First-principles data

## Ti₃Co₃Ge₂Si (P6̄)
MS2 results
density of states within about 0.2 eV of the Fermi energy: 0.642 states/eV per atom

## Y₂GaP₃ (P6̄m2)
DFT-LDA results
remark: doubtful
density of states within about 0.2 eV of the Fermi energy: 0.320 states/eV per atom

## WN (tungsten mononitride) (P6₃mc)
GGA-PBE results
volume: 10.3 Å³ per atom
experimental value: WN (P-6m2): volume = 10.23 Å³/atom (diffraction)

## Co₂Ag₂AlAs (P3m1), +4.5% uniaxial strain along [0001]
optB86b-vdW results
remark: doubtful
magnetization M: 0.00 Bohr magnetons per atom

## B31 nickel monosilicide, +1.6% biaxial strain in the (001) plane
r²SCAN results
calculated E_gap: 0.00 eV
experimental value: unstrained NiSi (Pnma): band gap = 0 eV (a metal, no gap)

## GaAlN2 (P3m1), +2% uniaxial strain along [11-20]
GGA-PBEsol results
average transverse strain: -0.504 %

## MgZnO2 (P3m1), +3% biaxial strain in the (0001) plane, other dimensions held
GGA-PBE results
remark: without LO-TO splitting
ω_max(Γ): 481 cm⁻¹

## coloradoite (mercury telluride), +0.8% uniaxial strain along [001]
revPBE+D3(BJ) results
calculated E_gap: 0.00 eV
experimental value: unstrained HgTe (F-43m): band gap = 0.0 eV (300 K)

## WReO6 (P4/mmm), at 6 GPa
GGA-PBEsol results
cell length a: 5.305 angstrom
length of lattice vector c: 3.750 angstrom
ρ_calc: 7.332 g/cm^3
average nearest-neighbor distance: 1.862 angstrom
minimum first-shell distance around O: 1.855 angstrom
d_max from O to its first coordination shell: 1.897 angstrom

## Fe2Pt3Ni3 (P4mm)
GGA-PBEsol results
density of states within about 0.2 eV of the Fermi energy: 0.919 states/eV per atom
spin polarization near EF: -55.71 %
max. atomic spin moment ms: 3.026 μ_B

## Mg₂AsCl (P3m1)
GGA-PBEsol results
bulk modulus: 46 GPa

## CuF2 (Pbca), -1% uniaxial strain along [100]
LDA+U results
max. atomic spin moment ms: 0.774 μ_B
energy relative to the unstrained structure: 0.289 meV atom⁻¹
uniaxial normal stress (compression negative): -0.899 GPa
experimental value: CuF2 (P21/c): ordered moment = 0.75 μB (for Cu, at 1.9 K, by neutron diffraction, on a powder)

## cubic tin telluride, -1.5% biaxial strain in the (001) plane
r²SCAN results
energy relative to the unstrained structure: 6.316 meV atom⁻¹
direction-averaged in-plane stress σip (positive for tension): -2.153 GPa

## LuAuGe (P6₃mc), +1.5% uniaxial strain along [11-20], other dimensions held
AM05 results
remark: doubtful
density of states within about 0.2 eV of the Fermi energy: 0.146 states/eV per atom

## Pt₂GeSi (Pmn2₁), +2% biaxial strain in the (010) plane
GGA-PBE results
remark: doubtful: it includes the strain energy of another functional's geometry
energy relative to the unstrained structure: -0.862 meV atom⁻¹

## rock-salt mercuric oxide (Fm3̄m)
DFT-LDA results
remark: doubtful
density of states within about 0.2 eV of the Fermi energy: 0.259 states/eV per atom

## BaCaCd₂Si₂ (Pmm2)
GGA-PBEsol results
ρ_calc: 4.792 g/cm^3
average nearest-neighbor distance: 2.831 angstrom
cell length a: 4.457 angstrom

## VNb3N4 (R-3m), at 8 GPa
GGA-PBE results
volume: 10.0 Å³ per atom

## HfGe₂SiO₈ (Cmmm)
GGA-PBEsol results
static k value: 28.0

## TaWMo2N4 (P3m1), +0.5% uniaxial strain along [0001]
GGA-PBEsol results
volume: 10.1 Å³ per atom

## Sn₃S₄Se₂ (P3m1)
PBE+D3(BJ) results
calculated Eg^dir: 1.167 eV

## Pb₂OF₅ (C2/m)
LAK results
electron effective mass m*: 0.45 m₀

## cubic SrVO₃, -0.5% biaxial strain in the (111) plane
SevenNet-0 (machine-learned potential) results
volume: 11.9 Å³ per atom
experimental value: unstrained SrVO3 (Pm-3m): volume = 11.33 Å³/atom (diffraction)

## V₂Al₅ (P4/mbm), +1% biaxial strain in the (001) plane
GGA-PBEsol results
density of states within about 0.4 eV of the Fermi energy: 0.613 states/eV per atom
energy relative to the unstrained structure: 2.844 meV atom⁻¹
direction-averaged in-plane stress σip (positive for tension): 2.721 GPa

## CuNi₃Sn₂Bi (Cm), -1% uniaxial strain along [001]
GGA-PBEsol results
volume: 16.8 Å³ per atom

## cooperite (platinum(II) sulfide), -1.5% biaxial strain in the (100) plane
rev-vdW-DF2 results
lowest zone-center optical phonon frequency (negative if imaginary): 105.6 cm⁻¹

## FeCoGa₂ (P4/mmm), -3.6% uniaxial strain along [110], other dimensions held
GGA-PBE results
density of states within about 0.2 eV of the Fermi energy: 0.703 states/eV per atom
⟨vF⟩: 2.766 10⁵ m/s
spin polarization near EF: -54.02 %
max. atomic spin moment ms: 0.529 μ_B

## TaNb4N5 (P-6m2)
WC results
remark: doubtful
density of states within about 0.2 eV of the Fermi energy: 0.098 states/eV per atom

## 1T-platinum diselenide (P3̄m1), +2.4% biaxial strain in the (0001) plane, other dimensions held
DFT-LDA results
density of states within about 0.2 eV of the Fermi energy: 0.263 states/eV per atom

## TiAl₃O₆ (R3)
DFT-LDA results
density of states within about 0.2 eV of the Fermi energy: 0.555 states/eV per atom
spin polarization near EF: 99.99 %
max. atomic spin moment ms: 0.759 μ_B

## W₃MoGeSi₇ (Pm), -1% biaxial strain in the (010) plane
r²SCAN results
density of states within about 0.4 eV of the Fermi energy: 0.104 states/eV per atom
energy relative to the unstrained structure: 5.585 meV atom⁻¹
direction-averaged in-plane stress σip (positive for tension): -6.384 GPa

## w-BN (P63mc), +3% uniaxial strain along [0001]
non-SCC DFTB (tight binding) results
volume: 6.5 Å³ per atom
experimental value: unstrained BN (F-43m): volume = 5.91 Å³/atom (diffraction)